{"formula": "C₇H₁₀O₅", "sg": "P1, no. 1", "xc": "revPBE0", "calculated smallest direct gap [eV]": 7.523}
{"formula": "K₂TlPO₄", "sg": "Imm2, no. 44", "case": "+1.5% biaxial strain in the (001) plane, other dimensions held", "xc": "DD-RSH-CAM", "calculated smallest direct gap [eV]": 6.797}
{"formula": "MgHg₃Se₄", "sg": "C2/m, no. 12", "xc": "GW (G₀W₀@r2SCAN)", "calculated smallest direct gap [eV]": 1.312}
{"formula": "C₄H₈N₂O₂Se", "sg": "P1̄, no. 2", "case": "at 3 GPa", "xc": "HSE06+D3", "calculated smallest direct gap [eV]": 3.305, "hole mass (harmonic mean over directions) [m_e]": 2.717}
{"formula": "BeCdSiO₄", "sg": "I4̄, no. 82", "xc": "DD-RSH-CAM", "calculated smallest direct gap [eV]": 7.285}
{"formula": "cotunnite (PbCl₂)", "case": "+0.75% shear strain between [010] and [100]", "xc": "HSE", "calculated smallest direct gap [eV]": 5.047, "hole mass (harmonic mean over directions) [m_e]": 1.673, "measured": "unstrained PbCl2 (orthorhombic, Pnma): band gap 4.88 eV (298 K)"}
{"formula": "HgMg₄S₅", "sg": "I4̄, no. 82", "xc": "rMGGAC", "calculated smallest direct gap [eV]": 3.501}
{"formula": "Cu2HgTiS4", "sg": "I-42m", "case": "+2.25% uniaxial strain along [100], other dimensions held", "xc": "PBE0", "calculated smallest direct gap [eV]": 2.136}
{"formula": "CaPbSn₂O₆", "sg": "Fm3̄m, no. 225", "xc": "HSE", "calculated smallest direct gap [eV]": 3.256}
{"formula": "NaAlW₂O₈", "sg": "P3̄m1, no. 164", "xc": "MS0", "calculated smallest direct gap [eV]": 4.909}
{"formula": "AgGa₂PSe₂", "sg": "I4̄m2, no. 119", "xc": "WC", "calculated smallest direct gap [eV]": 0.175}
{"formula": "Al₄Se₄TeS", "sg": "Pmm2, no. 25", "case": "+3% biaxial strain in the (100) plane", "xc": "HSE", "calculated smallest direct gap [eV]": 3.146}
{"formula": "hexagonal BN", "case": "-4.5% biaxial strain in the (0001) plane", "xc": "GW (G₀W₀@PBEsol)", "calculated smallest direct gap [eV]": 5.589, "measured": "BN (hexagonal layered, P63/mmc): smallest direct gap 6.36 eV (film, 300 K, photocurrent excitation spectroscopy)"}
{"formula": "Mg2AlSbN4", "sg": "Pmn21", "case": "-1.5% uniaxial strain along [001]", "xc": "GGA-PBEsol", "calculated smallest direct gap [eV]": 1.692}
{"formula": "6H-ZnS", "case": "+2% biaxial strain in the (10-10) plane", "xc": "HSE", "calculated smallest direct gap [eV]": 3.092, "energy relative to the unstrained cell [meV/atom]": 5.946, "mean in-plane stress, positive in tension [GPa]": 2.635, "measured": "unstrained ZnS (6H, P63mc): band gap 3.84 eV"}
{"formula": "PbSbF5", "sg": "Cc", "xc": "HSEsol", "calculated smallest direct gap [eV]": 5.733}
{"formula": "β-AgBiSe₂", "case": "at 6 GPa", "xc": "M11", "calculated smallest direct gap [eV]": 5.372, "median energy of the optical transitions [eV]": 7.029}
{"formula": "Mo4SSe3Te4", "sg": "Cm", "case": "+1.2% shear strain between [010] and [100]", "xc": "rev-vdW-DF2", "calculated smallest direct gap [eV]": 0.972}
{"formula": "SrMg₂P₂O₈", "sg": "R3̄, no. 148", "xc": "HSE", "calculated smallest direct gap [eV]": 7.407}
{"formula": "Cd₄ZnSeTe₄", "sg": "Cm, no. 8", "xc": "GGA-PBEsol", "calculated smallest direct gap [eV]": 0.585}
{"formula": "LiScSeTe", "sg": "R3m", "xc": "revM06", "calculated smallest direct gap [eV]": 4.075}
{"formula": "ZrSe3", "sg": "P21/m", "case": "+3% biaxial strain in the (001) plane, other dimensions held", "xc": "HSE03", "calculated smallest direct gap [eV]": 1.396}
{"formula": "RbAuH₂S₂", "sg": "Pm, no. 6", "xc": "GW (G₀W₀@PBE)", "calculated smallest direct gap [eV]": 2.512}
{"formula": "C₈H₄Cl₂N₂", "sg": "C2/c, no. 15", "case": "at 4 GPa", "xc": "PBEsol0", "calculated smallest direct gap [eV]": 3.964}